crystal  space group  system  theory  remark  result  experiment
monoclinic Pt$_{2}$CuAl$_{5}$  Pm  (010) in-plane biaxial strain of -1.5%  r²SCAN  -  lattice constant a 4.424 Å; lattice constant b 3.109 Å; lattice constant c 8.693 Å; density 8.381 g/cm³; mean distance to the nearest neighbour 2.534 Å; shortest distance from Cu to its first shell of neighbours 2.558 Å  -
TaNb2VN4  R3m  -  PBE  -  lattice constant a 3.085 Å; lattice constant c 30.07 Å; density 9.524 g/cm³; mean distance to the nearest neighbour 2.160 Å; shortest distance from V to its first shell of neighbours 2.076 Å; longest distance from V to its first shell of neighbours 2.162 Å  -
SnSiGe2  R3m  +3% biaxial strain in the (0001) plane  PBE  -  lattice constant a 4.298 Å; lattice constant c 20.30 Å; density 4.480 g/cm³; mean distance to the nearest neighbour 2.519 Å; shortest distance from Ge to its first shell of neighbours 2.420 Å; longest distance from Ge to its first shell of neighbours 2.694 Å  -
trigonal MoSeTe  P$\bar{3}$m1  (0001) in-plane biaxial strain of +2.4%  rev-vdW-DF2  -  lattice constant a 3.500 Å; lattice constant c 13.40 Å; density 7.067 g/cm³; mean distance to the nearest neighbour 2.628 Å; shortest distance from Se to its first shell of neighbours 2.576 Å; longest distance from Se to its first shell of neighbours 2.576 Å  -
orthorhombic HfTaSi  Pnma  -  PBEsol  -  lattice constant a 6.915 Å; lattice constant b 3.571 Å; lattice constant c 8.363 Å; density 12.46 g/cm³; mean distance to the nearest neighbour 2.628 Å  -
monoclinic B$_{5}$NP$_{4}$  Cm  -  PBEsol  -  lattice constant a 10.20 Å; lattice constant b 3.086 Å; lattice constant c 7.544 Å; density 3.086 g/cm³; mean distance to the nearest neighbour 1.809 Å; β of the conventional cell 119.5 °  -
tetragonal Sr$_{2}$TaSnO$_{6}$  P4/mmm  at p = 5 GPa  PBE  doubtful: the k-mesh, or the interpolation on it, may be too coarse  lattice constant a 4.067 Å; lattice constant c 8.215 Å; density 6.976 g/cm³; mean distance to the nearest neighbour 2.187 Å; shortest distance from Ta to its first shell of neighbours 1.988 Å; longest distance from Ta to its first shell of neighbours 2.034 Å  -
NiFe  Fmmm  +2% uniaxial strain along [100]  PBEsol  -  lattice constant a 5.016 Å; lattice constant b 6.931 Å; lattice constant c 10.02 Å; density 8.738 g/cm³; mean distance to the nearest neighbour 2.451 Å; shortest distance from Fe to its first shell of neighbours 2.442 Å  unstrained NiFe (tetrataenite, P4/mmm): density 8.28 g/cm³
tetragonal HfVO$_{4}$  P$\bar{4}$m2  at p = 3 GPa  PBE  -  lattice constant a 3.464 Å; lattice constant c 5.111 Å; density 7.946 g/cm³; mean distance from the V site to its 4 nearest neighbours 1.952 Å  -
rhombohedral Zr$_{2}$Ti$_{3}$N$_{5}$  R$\bar{3}$m  uniaxial strain ε = -1% along [1$\bar{1}$00]  PBE  -  lattice constant a 3.092 Å; lattice constant c 38.10 Å; density 6.220 g/cm³; mean distance to the nearest neighbour 2.167 Å; shortest distance from Zr to its first shell of neighbours 2.255 Å; longest distance from Zr to its first shell of neighbours 2.263 Å  -
hexagonal EuIn$_{2}$As$_{2}$  P6$_{3}$/mmc  uniaxial strain ε = -1% along [1$\bar{1}$00]  PBEsol  -  lattice constant a 4.182 Å; lattice constant c 17.57 Å; density 6.593 g/cm³; mean distance to the nearest neighbour 2.759 Å; shortest distance from As to its first shell of neighbours 2.694 Å; longest distance from As to its first shell of neighbours 3.028 Å  unstrained EuIn2As2 (P63/mmc): a = 4.207, c = 17.889 Å (single crystal, single-crystal X-ray diffraction); unstrained EuIn2As2 (hexagonal, P63/mmc): density 6.438 g/cm³ (single crystal, 90 K, calculated from X-ray cell)
cubic Cu$_{2}$AuIn  F$\bar{4}$3m  at p = 8 GPa  PBEsol  -  lattice constant a 6.149 Å; density 12.54 g/cm³; mean distance to the nearest neighbour 2.662 Å; shortest distance from In to its first shell of neighbours 2.662 Å; longest distance from In to its first shell of neighbours 2.662 Å; change in volume -5.032 %  -
AlGa3O6  R3  +1.5% biaxial strain in the (0001) plane  PBE  -  lattice constant a 5.076 Å; lattice constant c 13.38 Å; density 5.543 g/cm³; mean distance to the nearest neighbour 1.944 Å; shortest distance from O to its first shell of neighbours 1.915 Å; longest distance from O to its first shell of neighbours 2.141 Å  -
ZrSnTe$_{4}$  -  sheet  PBEsol  -  lattice constant a 3.912 Å; lattice constant b 7.136 Å; mean distance to the nearest neighbour 2.892 Å; height between the outermost atoms 3.572 Å; shortest distance from Te to its first shell of neighbours 2.883 Å; longest distance from Te to its first shell of neighbours 3.016 Å  -
monoclinic MnVFeO$_{4}$  C2/c  -  PBE+U  -  lattice constant a 8.353 Å; lattice constant b 8.410 Å; lattice constant c 6.184 Å; β of the conventional cell 132.3 °  -
Be2Cu  Fd-3m  at 9 GPa  r²SCAN  -  lattice constant a 5.853 Å; density 5.406 g/cm³; mean distance to the nearest neighbour 2.188 Å; mean distance from the Cu site to its 16 nearest neighbours 2.453 Å  Be2Cu (MgCu2 type, Fd-3m) at ambient pressure: a = 5.952 Å (Cu-rich)
orthorhombic GeSi$_{3}$  Pmm2  at p = 4 GPa  PBEsol  -  lattice constant a 3.838 Å; lattice constant b 11.51 Å; lattice constant c 5.410 Å; density 3.269 g/cm³; mean distance to the nearest neighbour 2.334 Å; shortest distance from Si to its first shell of neighbours 2.320 Å  -
rhombohedral MgLa$_{2}$TiO$_{6}$  R$\bar{3}$  -  PBE  -  lattice constant a 5.630 Å; lattice constant c 13.55 Å; density 5.974 g/cm³; mean distance to the nearest neighbour 2.067 Å  -
K2SbNbO6  P4/mmm  -1.6% biaxial strain in the (001) plane  PBEsol  -  lattice constant a 3.923 Å; lattice constant c 7.984 Å; density 5.255 g/cm³; mean distance to the nearest neighbour 2.130 Å; shortest distance from O to its first shell of neighbours 1.961 Å; longest distance from O to its first shell of neighbours 2.001 Å  -
trigonal Au$_{2}$PbSnO$_{4}$  P$\bar{3}$m1  at p = 10 GPa  PBE  doubtful  lattice constant a 3.392 Å; lattice constant c 12.69 Å; mean distance to the nearest neighbour 2.073 Å; shortest distance from Au to its first shell of neighbours 1.978 Å; longest distance from Au to its first shell of neighbours 2.059 Å  -
Ge3Si11  Imm2  at 6 GPa  PBEsol  -  lattice constant a 3.801 Å; lattice constant b 3.801 Å; lattice constant c 37.55 Å; density 3.226 g/cm³; mean distance to the nearest neighbour 2.321 Å; shortest distance from Ge to its first shell of neighbours 2.340 Å  -
monoclinic Hf$_{2}$TaNb$_{2}$C$_{5}$  C2/m  -  r²SCAN  -  lattice constant a 10.64 Å; lattice constant b 3.202 Å; lattice constant c 7.858 Å; density 11.17 g/cm³; mean distance to the nearest neighbour 2.252 Å; β of the conventional cell 119.5 °  -
orthorhombic Pd$_{2}$NiCd  Pmm2  spin polarization neglected  LDA  -  lattice constant a 2.768 Å; lattice constant b 4.368 Å; lattice constant c 4.651 Å; density 11.34 g/cm³; mean distance to the nearest neighbour 2.652 Å  -
monoclinic Hf$_{2}$S$_{3}$O  P2$_{1}$  -  PBE  -  lattice constant a 5.844 Å; lattice constant b 5.983 Å; lattice constant c 6.601 Å; density 6.782 g/cm³; mean distance to the nearest neighbour 2.299 Å; β of the conventional cell 95.47 °  -
cubic SrTiO3  Pm-3m  at 3 GPa  PBEsol  -  lattice constant a 3.876 Å; density 5.234 g/cm³; mean distance to the nearest neighbour 2.098 Å; shortest distance from Ti to its first shell of neighbours 1.938 Å; longest distance from Ti to its first shell of neighbours 1.938 Å; change in volume -1.550 %  SrTiO3 (Pm-3m) at ambient pressure: density 5.13 g/cm³ (synthetic); SrTiO3 (cubic perovskite, Pm-3m) at ambient pressure: a = 3.91 Å
Cd2SeTe  R3m  -3% biaxial strain in the (0001) plane  PBE  -  lattice constant a 4.400 Å; lattice constant c 45.49 Å; density 5.636 g/cm³; mean distance to the nearest neighbour 2.723 Å; shortest distance from Cd to its first shell of neighbours 2.668 Å; longest distance from Cd to its first shell of neighbours 2.853 Å  -
monoclinic Ga$_{2}$Al$_{5}$As$_{7}$  C2  (100) in-plane biaxial strain of +3%  PBEsol  -  lattice constant a 12.42 Å; lattice constant b 5.851 Å; lattice constant c 9.264 Å; density 3.995 g/cm³; mean distance to the nearest neighbour 2.481 Å; shortest distance from Ga to its first shell of neighbours 2.487 Å  -
tetragonal AuGa$_{2}$  I4/mcm  -  PBE  -  lattice constant a 6.354 Å; lattice constant c 5.558 Å; density 9.956 g/cm³; mean distance to the nearest neighbour 2.656 Å  -
monoclinic CdNiV$_{3}$O$_{10}$  C2/m  -  PBE+U  -  lattice constant a 20.66 Å; lattice constant b 3.615 Å; lattice constant c 10.71 Å; β of the conventional cell 99.50 °  -
cubic Li$_{6}$Eu$_{6}$As$_{17}$  I$\bar{4}$3m  -  PBE+U  -  lattice constant a 11.12 Å  -
monoclinic GeSi$_{5}$N$_{8}$  Pm  (001) in-plane biaxial strain of +1.5%  PBE  -  lattice constant a 7.831 Å; lattice constant b 3.000 Å; lattice constant c 7.708 Å; density 3.458 g/cm³; mean distance to the nearest neighbour 1.755 Å; shortest distance from Si to its first shell of neighbours 1.726 Å  -
TiNb2MoN4  P3m1  -  r²SCAN  -  lattice constant a 2.907 Å; lattice constant c 11.33 Å; density 7.722 g/cm³; mean distance to the nearest neighbour 2.178 Å; shortest distance from Ti to its first shell of neighbours 2.152 Å; longest distance from Ti to its first shell of neighbours 2.168 Å  -